Calculated properties

| Crystal | Symmetry | System | Functional | Remark | Result | measured |
|---|---|---|---|---|---|---|
| Fe2AsI | - | 2D form, in-plane uniaxial ε = +1%, ⊥ shortest lattice translation | DFT-PBE | doubtful | electron work function 5.2 eV | - |
| gallium mononitride | P63/mmc, hexagonal | - | HSE06@PBE | - | theoretical band-gap energy 2.5 eV | GaN (hexagonal, P63mc): band gap 3.4 eV |
| Pb4S3Se | R-3m | at 1.5 GPa | DFT-PBE | - | volume 27 Å^3/atom | - |
| GeSiCSn | Pmn21, orthorhombic | +3% [100] uniaxial strain, lateral dimensions fixed | rSCAN | - | theoretical band-gap energy 0.0 eV | - |
| zinc-blende Si0.5Sn0.5 | - | [111] axis strained uniaxially by +1% | PBE0 | doubtful: the step to a band edge, which was taken from another method's bands, may not hold here | theoretical band-gap energy 1.6 eV | - |
| InScAl2O6 | P21/c | +1% biaxial strain in the (001) plane, other dimensions held | DFT-PBE | without LO-TO splitting | highest phonon wavenumber at q = 0 (without LO–TO splitting) 758 cm-1 | - |
| ditantalum pentoxide | Cm, monoclinic | shear strain of +4.5% between the [100] and [010] directions | DFT-PBEsol | - | harmonic mean of the directional hole effective masses 2.293 mₑ; elastic strain energy 5.734 meV atom⁻¹; shear stress σs 3.082 GPa | - |
| GaInHgTe4 | I-4, tetragonal | (001)-plane biaxial strain: +1.5% | DFT (LDA) | - | theoretical band-gap energy 0.5 eV | - |
| molybdenum dioxydibromide | Cc, monoclinic | - | rev-vdW-DF2 | - | lattice parameter a 15.54 Å; unit-cell parameter b 3.908 Å; c-axis lattice parameter 7.650 Å; ρ 4.243 g cm⁻³; mean nearest-neighbour (NN) spacing 2.039 Å; angle between the a and c axes of the conventional cell 104.1 degrees | a = 15.223, b = 3.906, c = 7.711 Å (295 K, on the paper's own axes) |
| ordered Cd0.5Zn0.5S0.5Se0.5 | Pmc21, orthorhombic | [010] axis strained uniaxially by +1.2% | DFT-PBEsol | - | lattice parameter a 3.974 Å; unit-cell parameter b 7.128 Å; c-axis lattice parameter 6.647 Å; ρ 5.095 g cm⁻³; mean nearest-neighbour (NN) spacing 2.422 Å; d_min(Cd–first shell) 2.530 Å | - |
| ThGeSe | I4/mmm, tetragonal | - | PET-MAD-S 1.6 (machine-learned potential) | - | heat of formation -1.5 eV/atom | - |
| molybdenum(IV) selenide | - | 2D form, in-plane uniaxial ε = +2.4%, ⊥ shortest lattice translation | DFT (LDA) | - | effective mass of electrons 0.53 mₑ | - |